DFT results

We ran r2SCAN meta-GGA on BaNiPF [P4/nmm] (biaxially strained by +1.6% in the (001) plane, cell otherwise fixed) and found that its average nearest-neighbor distance ⟨dNN⟩ is 2.453 Å, its shortest P–neighbor distance in the first coordination shell is 2.274 Å and its maximum first-shell bond length around phosphorus is 2.274 Å. When La2InNiB2N2 [P-4m2] is calculated with HISS+SOC, the computed E_gap is 0.0 eV. We ran r2SCAN meta-GGA on rhombohedral KNbO3 (+1% isotropic strain within the (10-10) plane) and found that its mean atomic volume is 13 A^3/atom. Experiment gives unstrained KNbO3 (P4mm) a volume of 12.98 Å³/atom (diffraction). We ran r2SCAN meta-GGA on BaCuSi2P3 [P21/m] and found that its lowest ω_opt(Γ) (< 0 if imaginary) is 52.33 1/cm, its mean electronic dielectric constant ε∞ is 9.549 and its long-wavelength index of refraction (isotropic average) is 3.090. When Li2ZnCl2Br2 [Cmmm] is calculated with DFT (PBEsol) (remark: without LO-TO splitting), the highest-frequency Γ mode without LO–TO splitting is 333 1/cm. We ran DFT (PBEsol) on Pd3Al2GaO6 [C2/m] and found that its D(E) averaged from about 0.4 eV below to about 0.4 eV above EF is 0.165 states/eV per atom, its G_VRH is 91.61 GPa, its isotropic Young's modulus in the Voigt–Reuss–Hill (VRH) scheme is 238.2 GPa, its highest phonon frequency at q = 0 for the cell used in the calculation is 739.5 1/cm, its mixing enthalpy with respect to R-3m PdGaO2 and R-3m PdAlO2 is 4.380 meV/atom and its isotropic Poisson ratio (VRH) is 0.300. When SrTa2O6 [C2/m] (+1.2% shear strain between [100] and [010]) is calculated with DFT (PBEsol), the energy relative to the unstrained structure is 0.301 meV/atom and the shear stress σs is 0.552 GPa. We ran r2SCAN meta-GGA on AlN [Fm-3m] and found that its mean κ_lat (T = 300 K) is 80.20 W/(m K) and its lattice thermal conductivity (κxx + κyy + κzz)/3 at 300 K with one isotope per element is 80.26 W/(m K). In experiments on AlN (P63mc), the thermal conductivity is 170 W/(m K) (packaging material). We ran HSE06 hybrid DFT on TiTa3Zr2N6 [R32] and found that its D(E) averaged from about 0.4 eV below to about 0.4 eV above EF is 0.307 states/eV per atom. When K2NaH2F [Cm] is calculated with WC (remark: doubtful: it includes the strain energy of another functional's geometry), the mixing enthalpy with respect to P-3m1 K3H2F and P-3m1 Na3H2F is 29.77 meV/atom. We ran r2SCAN meta-GGA on Pd2CuZn [Cmmm] and found that its mean atomic volume is 14 A^3/atom. When Hg3ZnS4 [I-42m] is calculated with HSE06 hybrid DFT, the E_form is -0.4 eV atom⁻¹. When In3Al2As5 [R3m] (uniaxially strained by +3% along [0001]) is calculated with DFT (PBEsol) (remark: without LO-TO splitting), the highest-frequency Γ mode without LO–TO splitting is 344 1/cm. We ran HSE06 hybrid DFT on Pb3MgSe2Te2 [R3m] and found that its computed E_gap is 0.9 eV. We ran r2SCAN meta-GGA on CaSrMgMoO6 [F-43m] and found that its crystallographic density Dx is 4.752 g/cm³, its average nearest-neighbor distance ⟨dNN⟩ is 2.087 Å, its a is 7.834 Å and its average Ca-site bond length (12 nearest neighbors) is 2.770 Å. When Ta3Sn [Cmcm] is calculated with DFT (PBEsol), the mean atomic volume is 18 A^3/atom. When Ta3Sn (Pm-3n) is measured, the volume is 18.36 Å³/atom (diffraction).